Simulation summary

Calculations on the (11-20) surface of SnCSi6 (R3m) (3.8 Å film) with DFT (PBE) yield a valence band maximum below the vacuum level of 4.7 eV. Calculations on a freestanding sheet of Sb2Se2Te (R-3m, #166) (2 layers) with r²SCAN+D3(BJ) yield a valence band maximum below the vacuum level of 5.2 eV. Measurements on GaP (F-43m) find an ionisation energy of 5.83 eV (photothreshold). Calculations on the (10-10) surface plane of hexagonal gallium phosphide (6.7 Å film) with revPBE+D3 yield a valence band maximum below the vacuum level of 5.2 eV. Calculations on the (001) surface plane of scheelite zirconium germanate (10.5 Å film) with DFT (r2SCAN) yield a valence band maximum below the vacuum level of 7.9 eV. As measured, GaN (P63mc) has an ionisation energy of 7.5 eV (p-type; sum of electron affinity and band gap). Calculations on the (10-10) surface of wurtzite GaN (P63mc) (5.5 Å film) with DFT (PBEsol) yield a valence band maximum below the vacuum level of 5.8 eV. Experimentally, SiO2 (amorphous) has an ionisation energy of 9.4 eV. With DFT (PBE), we obtain for the (110) surface plane of silica (C222_1, #20) (4.3 Å film) a valence band maximum below the vacuum level of 8.4 eV. With WC, we obtain for a (010)-oriented film of SnSiO4 (about 10 Å thick ({110} on the underlying tetragonal axes)) a valence band maximum below the vacuum level of 7.1 eV. When GeS (orthorhombic layered, Pnma) is measured, the ionisation energy is 5.74 eV (XPS). With HSE06@PBE, we obtain for a freestanding sheet of orthorhombic germanium monosulfide (Pnma, #62) (2 layers) a valence band maximum below the vacuum level of 5.4 eV. Calculations on the (11-20) surface plane of ScCdInO4 (R3m, #160) (3.5 Å film) with DFT (PBE) yield a valence band maximum below the vacuum level of 6.0 eV. Measurements on the (110) surface of InAs (F-43m) find an ionisation energy of 5.42 eV ((110) face). With hybrid DFT (HSE06), we obtain for the (110) surface of zinc-blende InAs (F-43m) (8.6 Å film) a valence band maximum below the vacuum level of 5.3 eV. With WC, we obtain for the (010) surface plane of SnGeSi4 (Imm2, #44) (12.0 Å film, hydrogen-capped) a valence band maximum below the vacuum level of 4.1 eV. With r²SCAN+D3(BJ), we obtain for a freestanding sheet of PbSnI6 (R3, #146) (1 layer) a valence band maximum below the vacuum level of 6.5 eV. With DFT (r2SCAN), we obtain for a sheet of WMoO6 (Pm) (2 layers) (remark: doubtful) a valence band maximum below the vacuum level of 8.0 eV. Calculations on the (10-10) surface of ScInGa2O6 (P-3m1) (11.5 Å film) with DFT (PBE) yield a valence band maximum below the vacuum level of 6.3 eV. Calculations on the (010) surface of GaAl2As2P (Cm) (6.0 Å film) with DFT (PBE) yield a valence band maximum below the vacuum level of 5.4 eV. Calculations on a freestanding sheet of MoSeTe (R3m, #160) (2 layers) with DFT (PBEsol) (remark: doubtful) yield a valence band maximum below the vacuum level of 5.4 eV. With HSE06@PBE, we obtain for the (010) surface plane of Be2CdZnTe3Se (Cm, #8) (10.3 Å film) a valence band maximum below the vacuum level of 5.9 eV. With vdW-DF-cx, we obtain for a sheet of GeAsSe a valence band maximum below the vacuum level of 5.7 eV. Calculations on the (010) surface plane of Bi4PO4Cl (C2/m, #12) (7.7 Å film) with DFT (PBEsol) yield a valence band maximum below the vacuum level of 4.6 eV. Experimentally, LiF (Fm-3m) has an ionisation energy of 12 eV (approximate value, top of F 2p valence band). Calculations on the (110) surface plane of lithium fluoride (10.1 Å film) with HSE06@PBE yield a valence band maximum below the vacuum level of 9.0 eV. Calculations on a freestanding sheet of thallium(I) oxide (R-3m, #166) (1 layer) with DFT (LDA) yield a valence band maximum below the vacuum level of 5.1 eV. With DFT (PBEsol), we obtain for the (11-20) surface plane of CdHgTe2 (P3m1, #156) (4.6 Å film) a valence band maximum below the vacuum level of 5.4 eV. When GaSb (F-43m) is measured, the ionisation energy is 4.91 eV. With PBE+D3, we obtain for the (11-20) surface plane of 2H-gallium antimonide (6.4 Å film) a valence band maximum below the vacuum level of 4.8 eV. With DFT (r2SCAN), we obtain for the (110) surface plane of MgLiBi (F-43m, #216) (4.6 Å film) (remark: doubtful: the cells may differ in a second way, such as a distortion that only some of them made, so their differences needn't come from the stated change) a valence band maximum below the vacuum level of 4.4 eV. Calculations on a (10-10) film of InSc2N3 (about 11 Å thick ({211} on the underlying cubic axes)) with DFT (PBE) yield a valence band maximum below the vacuum level of 3.7 eV. With r²SCAN+rVV10, we obtain for the (11-20) surface plane of MgZn3O4 (P3m1, #156) (6.6 Å film) a valence band maximum below the vacuum level of 6.0 eV. Experimentally, AlAs (F-43m) has an ionisation energy of 6 eV. Calculations on the (10-10) surface plane of wurtzite aluminum arsenide (P6_3mc, #186) (6.9 Å film) with hybrid DFT (HSE06) yield a valence band maximum below the vacuum level of 5.8 eV. Calculations on the (11-20) surface of MgZnO2 (R3m) (6.5 Å film) with DFT (PBE) yield a valence band maximum below the vacuum level of 5.6 eV. Calculations on the (110) surface plane of 3C-silicon carbide (20.1 Å film, hydrogen-capped) with DFT (PBEsol) yield a valence band maximum below the vacuum level of 5.0 eV. With DFT (r2SCAN), we obtain for a freestanding sheet of Pb4Se3S a valence band maximum below the vacuum level of 4.6 eV. Calculations on the (110) surface plane of rocksalt lead selenide (Fm-3m, #225) (4.4 Å film) with DFT (PBE) yield a valence band maximum below the vacuum level of 4.8 eV. Calculations on the (010) surface plane of GaAl3PAs3 (Cm, #8) (8.0 Å film) with WC yield a valence band maximum below the vacuum level of 5.4 eV.